Calculated properties

Task: estimate the r2SCAN+U result for YNiMn₂O₆ (Pc).
Answer: largest atom-resolved magnetic moment 3.35 μ_B, saturation magnetisation μ_0M_s 0.56 T, magnitude of the spin polarisation P at the Fermi energy 100 % and ferromagnetic stabilization energy relative to the lowest competing magnetic order -28 meV per magnetic atom

Q: What does r2SCAN meta-GGA give for CdMnRhO₄ (Imma)?
A: The largest atom-resolved magnetic moment is 3.36 μ_B, the saturation magnetisation μ_0M_s is 0.00 T and the ferromagnetic stabilization energy relative to the lowest competing magnetic order is -40 meV per magnetic atom.

Task: estimate the r2SCAN meta-GGA result for Eu2GaGe3 (P-3m1).
Answer: largest atom-resolved magnetic moment 6.79 μ_B, saturation magnetisation μ_0M_s 0.57 T, magnitude of the spin polarisation P at the Fermi energy 34 % and ferromagnetic stabilization energy relative to the lowest competing magnetic order -14 meV per magnetic atom

Q: What does r2SCAN+U give for Mn7O8 (C2/m) (remark: the magnetic order is undecided)?
A: The largest atom-resolved magnetic moment is 4.13 μ_B, the saturation magnetisation μ_0M_s is 0.41 T, the magnitude of the spin polarisation P at the Fermi energy is 29 % and the ferromagnetic stabilization energy relative to the lowest competing magnetic order is -46.9 meV per magnetic atom.

Q: What does r2SCAN meta-GGA give for KSnS₂ (C2/m) (remark: the magnetic order is undecided)?
A: The largest atom-resolved magnetic moment is 0.09 μ_B, the saturation magnetisation μ_0M_s is 0.03 T, the magnitude of the spin polarisation P at the Fermi energy is 61 % and the ferromagnetic stabilization energy relative to the lowest competing magnetic order is 1 meV per magnetic atom.

Task: estimate the r2SCAN+rVV10 result for UAsTe (I4/mmm).
Answer: largest atom-resolved magnetic moment 2.36 μ_B, saturation magnetisation μ_0M_s 0.00 T, magnitude of the spin polarisation P at the Fermi energy 0.0 % and ferromagnetic stabilization energy relative to the lowest competing magnetic order -222 meV per magnetic atom
Experimentally, UAsTe (I4/mmm) has an ordered moment of 1.6 μB (UGeTe type, for U) and a saturation moment per atom of 0.43 μB (magnetization).

Task: estimate the DFT (PBE) result for Mn₅PtSn₂ (P4/mmm).
Answer: largest atom-resolved magnetic moment 3.16 μ_B, saturation magnetisation μ_0M_s 0.00 T, magnitude of the spin polarisation P at the Fermi energy 0.0 % and ferromagnetic stabilization energy relative to the lowest competing magnetic order -60 meV per magnetic atom

Q: What does r2SCAN+rVV10 give for La₂CuRhO₆ (R3̄)?
A: The largest atom-resolved magnetic moment is 0.81 μ_B, the saturation magnetisation μ_0M_s is 0.19 T and the ferromagnetic stabilization energy relative to the lowest competing magnetic order is 27 meV per magnetic atom.

Task: estimate the r2SCAN meta-GGA result for Ba₂La₃Cu₄O₁₀ (I4mm).
Answer: largest atom-resolved magnetic moment 0.45 μ_B, saturation magnetisation μ_0M_s 0.00 T, magnitude of the spin polarisation P at the Fermi energy 0.0 % and ferromagnetic stabilization energy relative to the lowest competing magnetic order -36 meV per magnetic atom

Task: estimate the DFT-LDA result for manganese diantimonide (Pnnm).
Answer: largest atom-resolved magnetic moment 1.02 μ_B, saturation magnetisation μ_0M_s 0.20 T, magnitude of the spin polarisation P at the Fermi energy 85 % and ferromagnetic stabilization energy relative to the lowest competing magnetic order 11 meV per magnetic atom
Experiment gives it an ordered moment of 2.7 μB (for Mn, 4 K, powder neutron diffraction).

Task: estimate the r2SCAN meta-GGA result for Ba2Mn2CuAlP4 (P-4m2).
Answer: largest atom-resolved magnetic moment 3.65 μ_B, saturation magnetisation μ_0M_s 0.00 T and ferromagnetic stabilization energy relative to the lowest competing magnetic order -523 meV per magnetic atom

Q: What does r2SCAN meta-GGA give for Cs₂Ti₃Te₆ (P3̄1m) (remark: the magnetic order is undecided)?
A: The largest atom-resolved magnetic moment is 0.72 μ_B, the saturation magnetisation μ_0M_s is 0.06 T, the magnitude of the spin polarisation P at the Fermi energy is 98 % and the ferromagnetic stabilization energy relative to the lowest competing magnetic order is 0.0 meV per magnetic atom.

Task: estimate the DFT (PBE) result for Li4NiWO6 (C2).
Answer: largest atom-resolved magnetic moment 1.54 μ_B, saturation magnetisation μ_0M_s 0.22 T and ferromagnetic stabilization energy relative to the lowest competing magnetic order 0.0 meV per magnetic atom

Task: estimate the DFT (PBE) result for Cr2MnP (I-42m).
Answer: largest atom-resolved magnetic moment 1.19 μ_B, saturation magnetisation μ_0M_s 0.35 T, magnitude of the spin polarisation P at the Fermi energy 14 % and ferromagnetic stabilization energy relative to the lowest competing magnetic order 23 meV per magnetic atom

Q: What does r2SCAN+U give for MgCrP2O7 (C2) (remark: the magnetic order is undecided)?
A: The largest atom-resolved magnetic moment is 3.21 μ_B, the saturation magnetisation μ_0M_s is 0.00 T and the ferromagnetic stabilization energy relative to the lowest competing magnetic order is 0.0 meV per magnetic atom.

Task: estimate the r2SCAN meta-GGA result for LaCrC₂ (P4/nmm).
Answer: largest atom-resolved magnetic moment 3.08 μ_B, saturation magnetisation μ_0M_s 0.00 T, magnitude of the spin polarisation P at the Fermi energy 0.0 % and ferromagnetic stabilization energy relative to the lowest competing magnetic order -389.1 meV per magnetic atom

Task: estimate the r2SCAN meta-GGA result for Mn₅Sb₂O₁₂ (R3̄).
Answer: largest atom-resolved magnetic moment 4.05 μ_B, saturation magnetisation μ_0M_s 0.00 T and ferromagnetic stabilization energy relative to the lowest competing magnetic order -26 meV per magnetic atom

Task: estimate the r2SCAN+U result for Ac₃Fe₂Mo₂O₁₃ (I4/mmm).
Answer: largest atom-resolved magnetic moment 3.88 μ_B, saturation magnetisation μ_0M_s 0.05 T and ferromagnetic stabilization energy relative to the lowest competing magnetic order -251 meV per magnetic atom

Q: What does r2SCAN+U give for Mn₂Tc₃O₈ (C2/m) (remark: the magnetic order is undecided)?
A: The largest atom-resolved magnetic moment is 4.15 μ_B, the saturation magnetisation μ_0M_s is 0.00 T and the ferromagnetic stabilization energy relative to the lowest competing magnetic order is -111 meV per magnetic atom.

Task: estimate the r2SCAN meta-GGA result for CaMnCoSi2 (P4/nmm).
Answer: largest atom-resolved magnetic moment 3.32 μ_B, saturation magnetisation μ_0M_s 0.00 T, magnitude of the spin polarisation P at the Fermi energy 0.0 % and ferromagnetic stabilization energy relative to the lowest competing magnetic order -98 meV per magnetic atom

Q: What does r2SCAN+rVV10 give for Cs₂ReCl₄F₂ (C2/m)?
A: The largest atom-resolved magnetic moment is 1.38 μ_B, the saturation magnetisation μ_0M_s is 0.00 T and the ferromagnetic stabilization energy relative to the lowest competing magnetic order is -6 meV per magnetic atom.

Task: estimate the r2SCAN+U result for MnTi₆TeO₁₆ (Pmmm).
Answer: largest atom-resolved magnetic moment 4.01 μ_B, saturation magnetisation μ_0M_s 0.00 T and ferromagnetic stabilization energy relative to the lowest competing magnetic order -9 meV per magnetic atom

Task: estimate the r2SCAN meta-GGA result for Zr₂Fe₃Si (P6₃/mmc).
Answer: largest atom-resolved magnetic moment 2.23 μ_B, saturation magnetisation μ_0M_s 0.59 T, magnitude of the spin polarisation P at the Fermi energy 31 % and ferromagnetic stabilization energy relative to the lowest competing magnetic order 5 meV per magnetic atom

Task: estimate the r2SCAN+U result for Fe3RhF12 (R-3c).
Answer: largest atom-resolved magnetic moment 4.07 μ_B, saturation magnetisation μ_0M_s 0.00 T and ferromagnetic stabilization energy relative to the lowest competing magnetic order -83 meV per magnetic atom

Q: What does r2SCAN meta-GGA give for Na3Cr4O8 (R-3m)?
A: The largest atom-resolved magnetic moment is 2.36 μ_B, the saturation magnetisation μ_0M_s is 0.83 T, the magnitude of the spin polarisation P at the Fermi energy is 100 % and the ferromagnetic stabilization energy relative to the lowest competing magnetic order is 5 meV per magnetic atom.

Task: estimate the r2SCAN meta-GGA result for Cd₂CrVO₆ (P2₁/c).
Answer: largest atom-resolved magnetic moment 2.26 μ_B, saturation magnetisation μ_0M_s 0.00 T and ferromagnetic stabilization energy relative to the lowest competing magnetic order -33 meV per magnetic atom

Q: What does r2SCAN meta-GGA give for NpZrF₈ (I4₁22)?
A: The largest atom-resolved magnetic moment is 2.58 μ_B, the saturation magnetisation μ_0M_s is 0.28 T and the ferromagnetic stabilization energy relative to the lowest competing magnetic order is 6 meV per magnetic atom.

Q: What does r2SCAN+U give for FeGe₃O₈ (Cmmm)?
A: The largest atom-resolved magnetic moment is 1.78 μ_B, the saturation magnetisation μ_0M_s is 0.00 T and the ferromagnetic stabilization energy relative to the lowest competing magnetic order is -5 meV per magnetic atom.

Q: What does r2SCAN+rVV10 give for Na₅Mg₂Mn₅O₁₄ (Cmcm) (remark: the magnetic order is undecided)?
A: The largest atom-resolved magnetic moment is 3.26 μ_B, the saturation magnetisation μ_0M_s is 0.00 T and the ferromagnetic stabilization energy relative to the lowest competing magnetic order is -1 meV per magnetic atom.

Q: What does DFT (PBE) give for Fe4BeP (I422)?
A: The largest atom-resolved magnetic moment is 2.05 μ_B, the saturation magnetisation μ_0M_s is 1.46 T, the magnitude of the spin polarisation P at the Fermi energy is 43 % and the ferromagnetic stabilization energy relative to the lowest competing magnetic order is 86 meV per magnetic atom.

Task: estimate the r2SCAN+rVV10 result for FeCoSi (P-3m1).
Answer: largest atom-resolved magnetic moment 2.91 μ_B, saturation magnetisation μ_0M_s 1.10 T, magnitude of the spin polarisation P at the Fermi energy 100 % and ferromagnetic stabilization energy relative to the lowest competing magnetic order 72 meV per magnetic atom

Q: What does r2SCAN+U give for Co₃Sc₂F₁₅ (Pmm2)?
A: The largest atom-resolved magnetic moment is 3.14 μ_B, the saturation magnetisation μ_0M_s is 0.00 T and the ferromagnetic stabilization energy relative to the lowest competing magnetic order is -130 meV per magnetic atom.